DFT results

crystal & space group & case & measured & method & remark & result \\
\hline
rhombohedral TiSiC$_{2}$ & R3m & +2% biaxial strain in (0001), no Poisson relaxation & - & r2SCAN & - & total (electronic + ionic) dielectric constant 18 \\
Zn2In3GaO8 & R-3m & - & - & HSE06 & - & calculated smallest valence-to-conduction band gap at the same k-point 3.147 eV \\
triclinic RbAlBr$_{3}$Cl$_{3}$ & P1 & - & - & MACE-MPA-0 (machine-learned potential) & - & bulk modulus B$_{0}$ 7 GPa \\
TiSn3S8 & R-3m & - & - & r2SCAN & - & E$_{form}$ -0.7 eV/atom \\
tetragonal Li$_{2}$TlGaSe$_{4}$ & I-4 & - & - & PBEsol & - & average volume per atom 25 A^3/atom \\
tetragonal RuTaO$_{4}$ & I4$_{1}$md & - & - & PBEsol & doubtful & softest optical mode frequency at q = 0 (negative if unstable) 129.0 cm-1 \\
Zr2CO & Pmma & on the lattice of Zr2CN & - & HSE06 & - & near-Fermi-level density of states (DOS, window half-width ≈ 0.2 eV) 0.199 states/eV per atom \\
LaScPtSi2 & I-4m2 & - & - & PBEsol & - & softest optical mode frequency at q = 0 (negative if unstable) 101.1 cm-1; ab-plane electron-phonon resistivity at 300 K 32.20 μΩ cm; phonon resistivity ρ$_{ph}$ parallel to c at T = 300 K 36.61 μΩ cm; λ 0.160; electron mean free path at 300 K 12.11 nm \\
PtPd2Ga & P4/mmm & - & - & r2SCAN & without LO-TO splitting & highest phonon wavenumber at q = 0 (without LO–TO splitting) 221 cm-1 \\
trigonal CsNaZn$_{2}$Sb$_{2}$ & P-3m1 & - & - & vdW-DF3-opt2 & - & hole effective mass m$_{h}$* harmonically averaged over directions 0.088 m_0 \\
tetragonal Mg$_{2}$NbRh$_{4}$In & P4/mmm & - & - & WC & doubtful: it includes the strain energy of another functional's geometry & E$_{form}$ -0.5 eV/atom \\
cubic ScPtPdIn & F-43m & - & - & PBEsol & - & average volume per atom 17 A^3/atom \\
trigonal Ni$_{2}$CuMg$_{3}$ & P-3m1 & - & - & PBEsol+DMFT & - & largest persistent d-electron local moment in the paramagnet 0.070 Bohr magnetons; largest equal-time local magnetic moment of any d shell 0.850 Bohr magnetons; mass enhancement factor 1.185 \\
PtSiS & Pca21 & - & - & PBEsol & - & E$_{form}$ -0.8 eV/atom \\
monoclinic Al$_{5}$P$_{2}$AsBi$_{2}$ & C2 & - & - & r2SCAN & doubtful & electron effective mass 0.31 m_0 \\
cubic Y$_{3}$SnSb$_{4}$ & Pm-3m & - & - & PBEsol & - & bulk modulus B$_{0}$ 62 GPa \\
Ga5P4Sb & I-4m2 & - & - & vdW-DF3-opt2 & - & average volume per atom 22 A^3/atom \\
orthorhombic sulfur & C222$_{1}$ & +0.75% (001) biaxial strain & unstrained S (Fddd): volume 25.78 Å³/atom (diffraction) & rev-vdW-DF2 & - & average volume per atom 24 A^3/atom \\
tetragonal MoRh$_{3}$Zn$_{2}$ & P4/mmm & - & - & r2SCAN & - & calculated E$_{g}$ 0.0 eV \\
tetragonal Li$_{2}$NaAuO & P4/mmm & - & - & r2SCAN & - & orientation-averaged phonon thermal conductivity at 300 K 3.102 W m⁻¹ K⁻¹; phonon thermal conductivity κ$_{ph}$ in the plane normal to c at 300 K 3.502 W m⁻¹ K⁻¹; κ$_{L}$ along the c axis at 300 K 2.302 W m⁻¹ K⁻¹; directionally averaged lattice thermal conductivity at 300 K without isotope scattering 3.132 W m⁻¹ K⁻¹ \\
tetragonal Nb$_{5}$Fe & P4/mmm & +1.6% biaxial strain in (001), no Poisson relaxation & - & r2SCAN & - & nearest-neighbor distance averaged over all atoms 2.816 Å; shortest Fe nearest-neighbour distance 2.773 Å; longest Fe–X distance (X = first-shell neighbor) 2.773 Å \\
rhombohedral CsKBrI & R3m & ε_[0001] = +1%, uniaxial & - & SCAN+rVV10 & - & strain energy per atom 0.137 meV per atom; axial stress under uniaxial loading (tensile positive) 0.106 GPa \\
GaBNAs & Pmc21 & - & - & PBEsol & without LO-TO splitting & highest phonon wavenumber at q = 0 (without LO–TO splitting) 847 cm-1 \\
β-molybdenum disilicide & - & - & MoSi2 (I4/mmm): Young's modulus 407 GPa (ceramic, sintered); MoSi2 (tetragonal, I4/mmm): shear modulus 164.8 GPa (about 95% dense, 5.991 g/cc) & PBEsol & - & modulus of rigidity (Hill average) 159.1 GPa; E$_{Hill}$ 385.0 GPa; elastic stiffness coefficient c$_{11}$ 435.6 GPa; elastic stiffness coefficient c$_{12}$ 80.70 GPa; elastic stiffness coefficient c$_{13}$ 130.5 GPa; elastic stiffness coefficient c$_{33}$ 441.8 GPa \\
AlTiCe2O6 & R-3 & - & - & MACE-MPA-0 (machine-learned potential) & doubtful: the cell is unstable against strain in DFT & modulus of rigidity (Hill average) 61.07 GPa; E$_{Hill}$ 164.5 GPa; elastic stiffness coefficient c$_{11}$ 258.4 GPa; elastic stiffness coefficient c$_{12}$ 150.9 GPa; elastic stiffness coefficient c$_{13}$ 132.1 GPa; elastic stiffness coefficient c$_{33}$ 264.7 GPa \\
trigonal NbW$_{3}$MoC$_{5}$ & P3m1 & - & - & r2SCAN & - & ab-plane electron-phonon resistivity at 300 K 20.15 μΩ cm; phonon resistivity ρ$_{ph}$ parallel to c at T = 300 K 68.40 μΩ cm; λ 0.322; electron mean free path at 300 K 9.021 nm \\
trigonal CaScLi$_{2}$Ga$_{2}$ & P-3m1 & +4.5% biaxial strain in (0001), no Poisson relaxation & - & PBEsol & - & near-Fermi-level density of states (DOS, window half-width ≈ 0.2 eV) 0.670 states/eV per atom; strain energy per atom 28.19 meV per atom; avg. in-plane stress (+ = tension) 4.471 GPa \\
orthorhombic Pb$_{4}$ZnS$_{4}$Te & Imm2 & - & - & HSE06 & - & average volume per atom 34 A^3/atom \\
trigonal KTlO$_{2}$ & P-3m1 & - & - & SevenNet-0 (machine-learned potential) & - & bulk modulus B$_{0}$ 68 GPa \\
calcium oxide & - & strained +3.6% in shear between [110] and [001] & - & r2SCAN & - & strain energy per atom 4.424 meV per atom; shearing stress 2.858 GPa \\
trigonal VMo$_{3}$Ga$_{2}$C$_{2}$ & P3m1 & - & - & HSE06 & - & calculated E$_{g}$ 0.0 eV \\
Cu2VTeS3 & Cm & +0.75% biaxial strain in the (001) plane & - & PBEsol+DMFT & - & largest persistent d-electron local moment in the paramagnet 0.066 Bohr magnetons; largest equal-time local magnetic moment of any d shell 1.759 Bohr magnetons; mass enhancement factor 1.019 \\